LiZrRhSn in F-43m, -2.25% (001) biaxial strain by PBEsol+DMFT → theoretical bandgap 1.27 eV
Mg2Si in Fm-3m, -1% uniaxial strain along [111] by DFT (r2SCAN) → theoretical bandgap 0.38 eV; vs measured: unstrained Mg2Si (cubic, Fm-3m): band gap = 0.77 eV
CdZnIn₄O₈ in R3m, biaxially strained by +1.6% in the (0001) plane, cell otherwise fixed by r²SCAN+rVV10 → theoretical bandgap 0.85 eV
NbVO5 in Ama2, +1.2% biaxial strain in the (001) plane by DD-PBE0 → theoretical bandgap 4.61 eV
BaYAu₂ in P4/mmm, using the BaCaAu₂ cell parameters by hybrid DFT (HSE06) → theoretical bandgap 0.00 eV
vanadium monophosphide (VP) in P6₃/mmc, input structure: wurtzite (B4) by hybrid DFT (HSE06) → theoretical bandgap 0.00 eV
VNi in P4/nmm by DFT (PBEsol) → theoretical bandgap 0.00 eV
Sr₂Ag₂AsPO₈ in Amm2, uniaxially strained by +2% along [010], zero transverse strain by DD-RSH-CAM (remark: doubtful: the differences between the cells may be largely numerical noise or rounding) → theoretical bandgap 5.47 eV
BaCaZnBi2 in Cmc21 by DFT (r2SCAN) → theoretical bandgap 0.31 eV
orthorhombic tungsten diphosphide by MS2 → theoretical bandgap 0.00 eV; vs measured: band gap = 0 eV (a metal, no gap)
In₃P₂As in P3m1 by QSGW → theoretical bandgap 1.19 eV
Ga5AlN6 in Cmmm, -1% biaxial strain in the (001) plane by hybrid DFT (HSE06) → theoretical bandgap 2.01 eV
SrAlGaB₂O₇ in R3, -1.5% (0001) biaxial strain by hybrid DFT (HSE06) → theoretical bandgap 6.12 eV
Cd2HgSSe2 in Cmc21 by M05 → theoretical bandgap 2.38 eV
beryllium selenide (BeSe) in P4₂/mnm, -2% uniaxial strain parallel to [001] by hybrid DFT (HSE06) → theoretical bandgap 3.72 eV; vs measured: unstrained BeSe (F-43m): band gap = 4.2 eV
Ta₃Ir in Pm-3n by r²SCAN-L → theoretical bandgap 0.00 eV; vs measured: band gap = 0 eV (A15, a metal, no gap)
Ba2SnPbO6 in C2/m, +2% uniaxial strain along [100] by PBEsol+D3(BJ) → theoretical bandgap 0.45 eV
Sc₂In₂AlN₅ in R3m by mTASK → theoretical bandgap 2.82 eV
stannite Cu2CdSiTe4 in I-42m, +3% biaxial strain in the (110) plane by evGW@r²SCAN → theoretical bandgap 0.57 eV
Mg3N2 in R-3c by DFT (r2SCAN) → theoretical bandgap 1.82 eV; vs measured: Mg3N2 (anti-bixbyite, Ia-3): band gap = 2.8 eV
AgIn3Sb2Te2 in P-4m2 by hybrid DFT (HSE06) → theoretical bandgap 0.44 eV
TaAu in P4/nmm, m/n superlattice, m = 4, n = 4 by hybrid DFT (HSE06) → theoretical bandgap 0.00 eV
Ca₅Se₄Te in I4/m, -1% (001) biaxial strain by DFT (r2SCAN) → theoretical bandgap 2.32 eV
RuAsP in Pmn21, +3% biaxial strain in the (001) plane, other dimensions held by hybrid DFT (HSE06) → theoretical bandgap 0.92 eV; vs measured: unstrained RuAsP (phase not stated): band gap = 0.8 eV
GaAl2P2As in Imm2 by DFT-LDA → theoretical bandgap 1.36 eV
InGaBi₂ in P-4m2, using the InGaSb₂ cell parameters by hybrid DFT (HSE06) → theoretical bandgap 0.00 eV
RhSn2 in Fm-3m, +1% biaxial strain in the (001) plane by HISS → theoretical bandgap 0.00 eV; vs measured: unstrained RhSn2 (C16, I4/mcm): band gap = 0 eV (a metal, no gap)
Sc₄Ga₂N in I4/mmm by DFT (PBEsol) → theoretical bandgap 0.00 eV
WCu₄Al₃ in P4/mmm by HSE12+SOC (remark: doubtful: it relaxed to a cell whose proportions differ from the given one's by over 8%) → theoretical bandgap 0.00 eV
Sr₃Ca₃SnS₈ in R-3m, uniaxially strained by +3% along [11-20], zero transverse strain by DFT-LDA → theoretical bandgap 0.97 eV
ilmenite-type magnesium titanium trioxide, +1% (11-20) biaxial strain by HISS → theoretical bandgap 6.02 eV; vs measured: unstrained MgTiO3 (R-3): band gap = 3.7 eV (298 K)
caesium tin bromide (CsSnBr₃) in I4/mcm by PBEsol0 → theoretical bandgap 1.51 eV